When InN (P63mc) is measured, the volume is 15.39 Å³/atom (diffraction). At the r2SCAN level, InN [F-43m] shows a mean atomic volume of 15.6 A^3/atom.
According to PBE, NaNdSe₂ [#166] has an E_f of -1.69 eV atom⁻¹.
At the r2SCAN level, Rh₃Tl₂Pb [#187] shows a ρ_calc of 12.33 g/cm3, a signed distance to the hull of all other phases (positive above) of -6 meV per atom, a cohesive energy Ec of 3.95 eV atom⁻¹ and a N(EF) of 0.67 per eV per atom.
According to PBE, Ag₂NiCoF₆ [#14] has a magnetization M of 0.00 μ_B/atom.
According to r2SCAN+rVV10, Cs2MgCl4 [Pnma] has a calculated energy gap of 5.78 eV.
According to r2SCAN, LiGaSi₂O₆ [#41] has a calculated energy gap of 5.11 eV.
According to r2SCAN+rVV10, Sr(OH)₂ [#36] has a calculated lowest direct bandgap of 4.15 eV.
According to r2SCAN+U+rVV10, RbNiWCl6 [Pmma] has a mean atomic volume of 28.5 A^3/atom.